Computed values

GGA-PBEsol predicts that ZnGa₂SeSTe₂ (P1) (under biaxial strain of -3% in the (100) plane) has a lowest optical phonon at the zone centre (negative if imaginary) of 64.77 cm⁻¹.
GGA-PBEsol gives Au₄AgIn (C2/m) a formation energy of -0.11 eV per atom.
r2SCAN+SOC predicts that GaAl₃AsSb₃ (P3m1) has a volume of 27.8 Å³ per atom.
r2SCAN+rVV10 predicts that Sc₂Co₃Ga (R3̄m) (-1% axial strain in the [11̄00] direction) has a density of states within about 0.2 eV of the Fermi level of 1.154 states/eV per atom, an energy relative to the unstrained cell of 0.866 meV/atom and a uniaxial stress, positive in tension of -1.953 GPa.
SevenNet-0 (machine-learned potential) gives InGa₃NAs₃ (Pm) (under biaxial strain of +1% in the (010) plane) (remark: without LO-TO splitting) a highest zone-center phonon of 407 cm⁻¹.
GGA-PBEsol gives RuIr3 (Cmmm) a formation energy of -0.02 eV per atom.
r²SCAN gives Mg₂PdNi (P4/mmm) a formation energy of -0.39 eV per atom.
r²SCAN predicts that TiNbVW (F-43m) (+1.5% biaxial strain in the (001) plane) has a calculated band gap of 0.00 eV.
rev-vdW-DF2 gives LaLu3Ag4O4 (I4mm) a density of states within about 0.4 eV of the Fermi level of 0.257 states/eV per atom.
HSE06 predicts that MgZrIrIn (F-43m) has a volume of 17.8 Å³ per atom.
PET-OMAD-S (machine-learned potential) gives ordered In₀.₇₅Ga₀.₂₅Bi (I4̄2m) a volume of 36.3 Å³ per atom.
GGA-PBEsol predicts that BaN₆ (barium azide) (Fddd) has a volume of 16.9 Å³ per atom.
r²SCAN predicts that Ba₂CrNbO₆ (Fm3̄m) (remark: not the ground state) has a lattice constant a of 8.054 Å, a density of 6.555 g/cm³, a mean distance to the nearest neighbour of 2.174 Å and a mean distance from O to its 2 nearest neighbours of 2.013 Å. Experiment gives it a = 8.055 Å (powder, Rietveld refinement).
GGA-PBEsol gives TiCu₃ (P6₃/mmc) an elastic constant C33 of 287.2 GPa, an elastic constant C44 of 57.60 GPa, a Poisson's ratio (Hill average) of 0.382, a longitudinal speed of sound in a polycrystal of 5.166 km/s, a transverse speed of sound in a polycrystal of 2.254 km/s and an elastic Debye temperature of 325.7 K.
LDA gives HfZrSn₂O₈ (Immm) an electron effective mass of 0.36 electron masses.
HSE06 predicts that Ta2CSi (Pmn21) has a density of states within about 0.2 eV of the Fermi level of 0.247 states/eV per atom.
r²SCAN gives LaSc₃O₆ (R3̄) a formation energy of -3.67 eV per atom.
LDA predicts that wurtzite Si₀.₅Ge₀.₅ (P6₃mc) ([112̄0]–[0001] shear strain: +3.6%) (remark: without LO-TO splitting) has a highest zone-center phonon of 410 cm⁻¹. Experimentally, Si0.5Ge0.5 (diamond-type random alloy, Fd-3m) has a highest zone-centre phonon of 490 cm⁻¹ (film, 300 K, Raman scattering).
RS-DDH predicts that KScO₂ (R3m) has a calculated smallest direct gap of 6.849 eV.
PET-OMAD-S (machine-learned potential) gives HfZrPd₂Cu₂Al₂ (P4̄m2) a shear modulus (Hill average) of 30.18 GPa, a Young's modulus (Hill average) of 84.58 GPa, an elastic constant C11 of 189.2 GPa, an elastic constant C12 of 109.1 GPa, an elastic constant C13 of 129.2 GPa and an elastic constant C33 of 169.3 GPa.
r²SCAN predicts that Cd2Zn3S4Se (I-4m2) has a volume of 22.3 Å³ per atom.
HSE06+D3 predicts that Sr2TeI2 (P-3m1) (+2% biaxial strain in the (0001) plane) has a volume of 44.0 Å³ per atom.
r²SCAN gives Mg₂GeS₄ (Fd3̄m) a volume of 19.5 Å³ per atom.
r²SCAN gives BaPdO₃ (P6₃mc) (+2.4% axial strain in the [112̄0] direction) a lattice constant a of 5.721 Å, a lattice constant c of 5.316 Å, a density of 6.332 g/cm³, a mean distance to the nearest neighbour of 2.157 Å, a shortest distance from O to its first shell of neighbours of 2.008 Å and a longest distance from O to its first shell of neighbours of 2.023 Å.